WMn2In (P4/mmm, #123)
functional: PBEsol
lattice constant a: 3.028 Å
lattice constant c: 6.114 Å
density: 12.10 g/cm³
mean distance to the nearest neighbour: 2.585 Å

Co3Ni (P63/mmc, #194), ε_[1-100] = -2.4%, uniaxial
functional: PBEsol
lattice constant a: 4.828 Å
lattice constant c: 3.983 Å
density: 9.561 g/cm³
mean distance to the nearest neighbour: 2.405 Å
shortest distance from Ni to its first shell of neighbours: 2.412 Å
longest distance from Ni to its first shell of neighbours: 2.478 Å

Nb5Ru (P4/mmm, #123)
functional: r2SCAN
lattice constant a: 3.239 Å
lattice constant c: 9.813 Å
density: 9.123 g/cm³
mean distance to the nearest neighbour: 2.803 Å
shortest distance from Ru to its first shell of neighbours: 2.777 Å
longest distance from Ru to its first shell of neighbours: 2.777 Å

MgGeO3 (Pbca, #61)
functional: HSE06
lattice constant a: 5.353 Å
lattice constant b: 18.86 Å
lattice constant c: 8.977 Å
density: 4.249 g/cm³
mean distance to the nearest neighbour: 1.789 Å
shortest distance from O to its first shell of neighbours: 1.706 Å
measured: a = 18.815, b = 8.957, c = 5.343 Å (298 K, X-ray powder diffraction, on the paper's own axes); MgGeO3 (ilmenite, R-3): density 4.97 g/cm³